Computed values

Formula	Symmetry	Case	Functional	Remark	Result	observed
CoCuGe2	Pmn2_1	-	PET-OMat-S (machine-learned potential)	-	cell volume per atom 14.1 Å3/atom	-
TiAlO3	R3c	-	DFT (PBE)	-	DOS near EF (about ±0.4 eV) 0.494 states/eV per atom; degree of spin polarisation around EF 94.71 %; maximum spin magnetic moment on a single atom 0.794 μ_B	-
In2GaAlP4	Pm	-	SCAN	doubtful: it includes the strain energy of another functional's geometry	ΔH_mix relative to In3AlP4 (Amm2) and Ga3AlP4 (Amm2) 19.76 meV per atom	-
Lu2TaNbO8	P2	-	DFT (PBE)	-	calculated band gap 3.56 eV	-
Mg3ZnO4	R-3m	(11-20) surface, 4.5 Å film	DFT (PBE)	-	EA 3.76 eV	-
GeSb2Se2Te2	R3m	2D form, 2L	HSE06 hybrid DFT	-	calculated band gap 0.31 eV	-
ramsdellite MnO2(100)	-	18.1-Å-thick slab	r2SCAN meta-GGA	not the ground state; doubtful: it includes the strain energy of another functional's geometry	E_surf 1.30 J m-2	-
Bi2PCl2I	Pmn21	sheet, 2 layers	PBE+D3(BJ)	-	cleaving energy 0.31 J m-2	-
C1b MnPtSb(110)	-	11.0-Å-thick slab	r²SCAN+rVV10	-	WF 4.72 eV	-
Fe7Co	Im-3m	nickel substituting for cobalt, 1 of 4 replaced	DFT (PBEsol)	-	a-axis lattice constant 5.595 Å; avg. dopant–NN distance (8 neighbors) 2.438 Å; relative change in mean atomic volume 0.122 %	-
GeSi2N4	Pm	-	DFT-LDA	-	calculated max. energy gap near EF 3.562 eV; calculated energy gap between occupied and unoccupied states 3.562 eV	-
r-BN	-	2D form, 4L	rVV10	-	cleaving energy 0.47 J m-2	-
TaRu3(111)	Pm-3m	8.9-Å-thick slab	DFT (PBE)	doubtful: it includes the strain energy of another functional's geometry	E_surf 2.28 J m-2	-
RuFe2Ni	P4/mmm	-	DFT (PBE)	without LO-TO splitting	highest phonon wavenumber at q = 0 (without LO–TO splitting) 236 cm^-1	-
tetradymite-type Bi2Se2Te	-	-	DFT-LDA	-	calculated band gap 0.42 eV	Bi2Se2Te (alloy, R-3m): band gap = 0.25 eV (ARPES at 10-80 K)
Ge3N4	P31c	neutral nitrogen monovacancy (site 2 of 4), supercell size: 28 atoms	r2SCAN meta-GGA	doubtful	calculated max. energy gap near EF 1.039 eV	-
zinc-blende HgSe	F-43m	-	PET-OMAD-S+D3(BJ) (machine-learned potential)	-	ΔEf -0.13 eV atom⁻¹	formation enthalpy = -58.6 kJ/mol (sphalerite)
ordered Al0.25Ga0.75N	P-43m	-	CHGNet 0.3.0 (machine-learned potential)	-	ΔH_mix relative to GaN (F-43m) and AlN (F-43m) -11.61 meV per atom	-
Ag(001)	Fm-3m	4.0-Å-thick slab	EAM (force field)	-	E_surf 1.00 J m-2	Ag (Fm-3m): mean surface energy = 1.14 J/m² (crystal-vapor)
LaRh2B2C	I4/mmm	lutetium substituting for lanthanum, 1 of 5 replaced	DFT (PBEsol)	-	DOS near EF (about ±0.4 eV) 0.357 states/eV per atom	-
Hf2TiVO8	C222	-	PET-OMat-S (machine-learned potential)	-	highest Γ-point phonon frequency of the simulation cell 827.2 cm^-1	-
V2CoNiSi2	R3m	neutral silicon monovacancy (next to 3 Co and 1 Ni), 24-atom supercell, elemental reference states	LAK	doubtful: it includes the strain energy of another functional's geometry	formation energy E_f 2.71 eV	-
Sr2ZrTiO6(100)	I4/m	11.2-Å-thick slab	DFT (PBE)	-	calculated band gap 3.00 eV	-
WMo6	C2/m	(001) surface, 5.2 Å film	RPBE	doubtful: it includes the strain energy of another functional's geometry	E_surf 3.08 J m-2	-
Na2Cd3S4	P-43m	neutral sodium monovacancy (site 1 of 2), 36-atom supercell, elemental reference states	DFT (PBE)	doubtful: it includes the strain energy of another functional's geometry	formation energy E_f 1.89 eV	-
NbMo2(100)	Fmmm	6.3-Å-thick slab	DFT (PBEsol)	-	⟨dNN⟩ 2.591 Å; film thickness (nucleus to nucleus) 4.819 Å; separation of the closest pair of atoms 2.552 Å	-
La2Ni2I(11-20)	P-6m2	8.1-Å-thick slab	r2SCAN meta-GGA	-	DOS near EF (about ±0.2 eV) 1.090 states/eV per atom	-
ordered InSb0.25P0.75	P-43m	-	PET-MAD-S 1.6 (machine-learned potential)	-	incompressibility 59 GPa	-
4H-SiC	P63mc	B substituting for C (site 1 of 2), 1 in 16	LAK	doubtful: it includes the strain energy of another functional's geometry	substitution energy 2.48 eV	-
ordered Ge0.5Si0.5O2(010)	P2_1/c	4.3-Å-thick slab	HSE06@PBE	-	ionization potential (IP) 10.04 eV	-
Ti4N4SO	Cm	-	DFT (PBE)	-	calculated band gap 1.78 eV	-
AlIn3Ga4O12	P-3m1	-	DFT (PBE)	doubtful: the cell and its end members may not have kept one structure	ΔH_mix relative to InGaO3 (P63/mmc) and AlGaO3 (P63/mmc) 24.90 meV per atom	-